First-principles data

| Crystal | Space group | Case | Functional | Remark | Result | measured |
|---|---|---|---|---|---|---|
| ScNbGa | P4/nmm | - | OFR2 | - | mean atomic volume 19.0 A^3/atom | - |
| Zr2Mg3Ge | Pmm2 | - | DFT-PBEsol | without LO-TO splitting | highest optical phonon frequency at Γ 358 cm^-1 | - |
| C5Si3 | Amm2, No. 38 | - | PET-OMAD-S (machine-learned potential) | - | E_form 0.72 eV per atom | - |
| Au2Pd2Mo | P-3m1, No. 164 | - | DFT (r2SCAN) | without LO-TO splitting | highest optical phonon frequency at Γ 228 cm^-1 | - |
| ZnSnSe2 | R3m, No. 160 | 4 GPa | vdW-DF2 | - | calculated bandgap energy 0.61 eV | - |
| Mn2Ge2STe3 | R3m, No. 160 | - | r²SCAN+rVV10 | not the ground state | E_form -0.34 eV per atom | - |
| CdPb2S2Te | Cm, No. 8 | - | DFT (r2SCAN) | - | mean atomic volume 27.0 A^3/atom | - |
| beta-lead dioxide | - | (110) biaxial strain, ε∥ = +1.5%, ε⊥ = 0 | DFT (LDA) | without LO-TO splitting | highest optical phonon frequency at Γ 630 cm^-1 | unstrained PbO2 (P42/mnm): highest zone-centre phonon = 653 cm⁻¹ (Raman) |